First-principles data

Task: estimate the linear response in PBEsol result for InTi$_{2}$O (P6$_{3}$/mmc).
Answer: electron-phonon coupling constant λ 1.03

Q: What does linear response in PBEsol give for NbZrCN (P4/nmm)?
A: The electron-phonon coupling constant λ is 0.95.

Q: What does linear response in r2SCAN give for TaZr$_{7}$N$_{8}$ (Fm$\bar{3}$m)?
A: The electron-phonon coupling constant λ is 1.12.

As measured, ScS (rocksalt, Fm-3m) has an electron–phonon coupling constant of 0.61 (ceramic, by McMillan's formula, specific heat with McMillan formula).
Task: estimate the linear response in r2SCAN result for ScS (P6$_{3}$/mmc) (spin-orbit: if heavy).
Answer: electron-phonon coupling constant λ 0.54

Experimentally, Ru (P63/mmc) has an electron–phonon coupling constant of 0.47 (hcp).
Q: What does linear response in r2SCAN give for hcp Ru?
A: The electron-phonon coupling constant λ is 0.47.

Task: estimate the linear response in r2SCAN result for Pd$_{12}$P$_{2}$H$_{5}$ (P4mm) (spin-orbit: if heavy).
Answer: electron-phonon coupling constant λ 1.11

Task: estimate the linear response in PBEsol result for V2RuSi (Ama2).
Answer: electron-phonon coupling constant λ 0.37

Task: estimate the linear response in r2SCAN result for MoTiB$_{4}$ (P6/mmm) (spin-orbit: if heavy).
Answer: electron-phonon coupling constant λ 0.74

Task: estimate the linear response in r2SCAN result for Ti$_{3}$AlN$_{4}$ (Pm$\bar{3}$m).
Answer: electron-phonon coupling constant λ 0.73

Q: What does linear response in PBEsol give for V5CN4 (P-6m2)?
A: The electron-phonon coupling constant λ is 0.26.

Task: estimate the linear response in r2SCAN result for NbTi$_{2}$CN$_{2}$ (P6$_{3}$mc).
Answer: electron-phonon coupling constant λ 0.85

Q: What does linear response in r2SCAN give for NbTi$_{4}$CN$_{4}$ (I4/mmm)?
A: The electron-phonon coupling constant λ is 0.86.

Task: estimate the linear response in r2SCAN result for Nb$_{2}$ZrC$_{3}$ (P$\bar{3}$m1).
Answer: electron-phonon coupling constant λ 0.85

Q: What does linear response in r2SCAN give for Ti$_{2}$O$_{3}$ (C2/m) (spin-orbit: if heavy)?
A: The electron-phonon coupling constant λ is 0.47.

Task: estimate the linear response in r2SCAN result for Nb$_{2}$TiC$_{3}$ (Immm).
Answer: electron-phonon coupling constant λ 0.65

Task: estimate the linear response in PBEsol result for ScTi4N5 (I4/m).
Answer: electron-phonon coupling constant λ 0.61

Q: What does linear response in PBEsol give for rock-salt ScO?
A: The electron-phonon coupling constant λ is 1.03.

Task: estimate the linear response in r2SCAN result for Al$_{3}$Ca$_{3}$SrSi$_{5}$ (Pmm2).
Answer: electron-phonon coupling constant λ 0.83

Task: estimate the linear response in r2SCAN result for TcMo$_{2}$ (P4$_{2}$/mmc).
Answer: electron-phonon coupling constant λ 1.19